DFT results

[GGA-PBEsol] AuCu3(11-20) in R-3m, 4.0 Å film (remark: doubtful: the k-mesh, or the interpolation on it, may be too coarse): near-Fermi-level density of states (DOS, window half-width ≈ 0.2 eV) = 0.303 states/eV per atom
[GGA-PBEsol] Co2Ni2Si7Ge in Fmm2, As_Si defect (site 1 of 5), 1 in 14 (remark: doubtful: it includes the strain energy of another functional's geometry): energy of substitution = 0.92 eV
[GGA-PBE] InAl3AsPSb2 in Pmm2: computed bandgap = 0.47 eV
[rev-vdW-DF2] WTe2 in Pmn21, sheet, 1 layer: vacuum work function = 4.63 eV; vs measured: WTe2 (Pmn21): work function 4.9 eV ((001) face, laser ARPES)